Experimentally, FeCO3 (R-3c) has a volume of 9.75 Å³/atom (diffraction). At the DFT (r2SCAN) level, siderite (FeCO3) (remark: not the ground state) shows an atomic volume of 10 A^3/atom.
At the DFT (r2SCAN) level, a freestanding sheet of W2S3Se (remark: doubtful) shows an ionization potential of 5.5 eV.
At the DFT (PBEsol) level, Al3NPAs (space group Imm2) shows an atomic volume of 17 A^3/atom.
At the PBEsol0 level, Lu2Ge2O5 (space group P-3m1, no. 164) shows a calculated min. direct gap of 2.274 eV.
At the revPBE level, delta-Ni5Ga3 (+2% uniaxial strain along [100]) shows an average DOS within approximately ±0.2 eV of the Fermi level of 0.467 states/eV per atom.
At the HSE03 level, MgY4P4O (space group P-43m, no. 215) shows a calculated min. direct gap of 0.471 eV.
According to DFT (r2SCAN), AgCuAl4 (space group P4/mmm, no. 123) has an average DOS within approximately ±0.2 eV of the Fermi level of 0.287 states/eV per atom.
In the lab, TaO2 (P42/mnm) shows a density of 10 g/cm³ (tetragonal, 298 K) and a = 4.709, c = 3.065 Å (tetragonal). At the DFT (PBEsol) level, rutile TaO2 (space group P42/mnm, no. 136) shows a mass per unit volume of 10.11 g/cm3, an average nearest-neighbor distance of 2.008 Å, a lattice constant a of 4.952 Å, a lattice parameter c of 2.853 Å and a Ta-site bond length averaged over the 6 nearest neighbours of 2.046 Å.
At the TPSS level, AuInSn (space group P3m1) shows an average DOS within approximately ±0.2 eV of the Fermi level of 0.416 states/eV per atom and a mean carrier speed at the Fermi energy of 10.56 10⁵ m/s.
Experiment gives unstrained InN (wurtzite, P63mc) a density of 6810 kg/m³ (300 K). At the DFT (PBEsol) level, B1 InN (+0.75% biaxial strain in the (001) plane) shows a mass per unit volume of 8.437 g/cm3, an average nearest-neighbor distance of 2.310 Å, a shortest In–X distance (X in the first shell) of 2.310 Å, a d_max from In to its first coordination shell of 2.343 Å and an ε⊥ (normal to the (001) plane) of -0.644 %.
At the BLYP level, NaLiAl2Se4 (space group C2221, no. 20) (remark: doubtful: it includes the strain energy of another functional's geometry) shows an E_f of -1.2 eV/atom.
According to DFT (LDA), Ga3AlN2AsP (space group Cm, no. 8) (-0.75% biaxial strain in the (010) plane) has a d_max from N to its first coordination shell of 2.042 Å and an ε⊥ (normal to the (010) plane) of 0.576 %.
In the lab, unstrained CdS (hawleyite, F-43m) shows a refractive index of 2.5 (at 589 nm). In the lab, unstrained CdS (zincblende, F-43m) shows an electronic permittivity of 5.27. According to DFT (PBE), zinc blende CdS (+0.75% biaxial strain in the (111) plane) (remark: doubtful) has a mean high-frequency relative permittivity of 6.268 and a directionally averaged long-wavelength refractive index of 2.504.
In experiments on PtSi (Pnma), the volume is 14.79 Å³/atom (diffraction). At the DFT (PBE) level, PtSi (space group P213) shows an atomic volume of 15 A^3/atom.
According to HSE03, MgGe2PbO5 (space group P3m1, no. 156) has a calculated bandgap of 0.0 eV.
As measured, Ta2O5 (Amm2) has a band gap of 4.0 eV (powder, diffuse reflectance). At the PW91 level, Ta2O5 (space group Pbam) shows a calculated min. direct gap of 2.993 eV.